Simulation summary

formula; space group; system; measured; theory; remark; result
Zn₂CaP₂; P-3m1; -; volume 19.31 Å³/atom (diffraction); PBEsol; -; atomic volume 18 Å³ per atom
2H-molybdenum(IV) selenide; P6₃/mmc; geometry from r2SCAN plus rVV10 nonlocal correlation; smallest direct gap 1.54 eV (spectroscopic ellipsometry); HLE17; -; calculated direct gap Eg^dir 1.29 eV
Cu2Sb; P4/nmm; -; -; r2SCAN+rVV10; -; cohesive energy 3.66 eV atom⁻¹
manganese thiophosphate (MnPS₃); C2/m; -; -; PBE+D3; "D3 may have made this false; in its own antiferromagnetic order"; net magnetic moment μ 0.0 Bohr magnetons per atom
phenacite-type dilithium tungstate; -; -; a = 14.361, c = 9.602 Å (phenakite type, single crystal, X-ray diffraction); HSE06; -; lattice constant a 14.406 Å
TaCl5; C2/m; -; -; PBE0; -; "lattice constant a 20.406 Å; unit cell dimension b 18.964 Å; c-axis lattice parameter 6.598 Å; interaxial angle β 91.17 °"
Co₃Lu; R-3m; -; -; r2SCAN+D4; -; "site-resolved spin magnetic moment of Lu 0.25 μ_B; site-resolved spin magnetic moment of Co 1.84 μ_B"
sulvanite Cu3VS4; P-43m; -; -; HSEsol; without LO-TO splitting; highest optical phonon frequency at Γ 473 cm-1
beta-manganese monoboride; -; -; saturation moment per atom 0.96 μB (0 K); r2SCAN0; -; net magnetic moment μ 1.7 Bohr magnetons per atom
α-lithium iron(II) phosphate; -; -; ordered moment 4.09 μB (olivine, orthorhombic, for Fe, quoted from earlier work); rVV10; -; site-resolved spin magnetic moment of Fe 3.28 μ_B
fcc copper; -; -; longitudinal speed of sound 4.6 km/s (293 K), transverse speed of sound 2243 m/s (polycrystal, unstressed, polarised parallel to later stress axis, EMAR), Debye temperature 310 K (fcc, approximate, temperature dependent); PBEsol; -; "compressional wave velocity vp 5.17 km/s; transverse elastic wave velocity 2.54 km/s; Debye temp. 371 K"
In₃AgK₂Se₆; C2/c; -; -; vdW-DF2; -; calculated direct gap Eg^dir 0.70 eV
coloradoite (mercury(II) telluride); -; -; zone-centre TO phonon 118 cm⁻¹ (300 K); OFR2; -; TO phonon wavenumber at the Brillouin zone centre 106 cm-1
α-elemental tin; -; -; Sn (alpha (diamond cubic), Fd-3m): highest zone-centre phonon 196.7 cm⁻¹ (film, 300 K, Raman mapping); r2SCAN+rVV10; without LO-TO splitting; highest optical phonon frequency at Γ 192 cm-1
MnWO4; P2/c; -; -; PBE+D3; D3 may have made this false; "elastic modulus C33 262 GPa; elastic modulus C44 65.6 GPa; elastic modulus C66 39.4 GPa"
monteponite (cadmium monoxide); -; -; refractive index 2.49 (at 671 nm, lithium light); B3LYP; of the electrons alone, at long wavelengths; "index of refraction (n) 2.32; Δn 0.000"
Na2ZnGe2S6; Cc; -; band gap 3.25 eV; rev-vdW-DF2; -; calculated band gap Eg 2.1 eV
AuEuSb; P6₃/mmc; -; volume 26.70 Å³/atom (diffraction); r2SCAN+D4; -; atomic volume 26 Å³ per atom
rock-salt thorium monosulphide; -; -; formation enthalpy -395.4 kJ/mol (298.15 K); PBEsol; -; formation enthalpy -1.9 eV atom⁻¹
rock-salt rubidium bromide; -; geometry from r2SCAN plus rVV10 nonlocal correlation; band gap 7.4 eV (rocksalt); G0W0@r2SCAN; -; calculated direct gap Eg^dir 7.41 eV
Ti2SnC MAX phase; P63/mmc; -; -; r2SCANh; -; "elastic modulus C33 288 GPa; elastic modulus C44 103 GPa; elastic modulus C66 98.7 GPa"
Ag₂KPS₄; I-42m; -; volume 22.56 Å³/atom (diffraction); r2SCAN+D3; -; atomic volume 22 Å³ per atom
blue gold (In₂Au); -; -; -; r2SCAN+rVV10; -; "elastic modulus C33 103 GPa; elastic modulus C44 26.2 GPa; elastic modulus C66 26.2 GPa"
AlHfAu₂; Fm-3m; -; -; r2SCAN0; -; atomic volume 18 Å³ per atom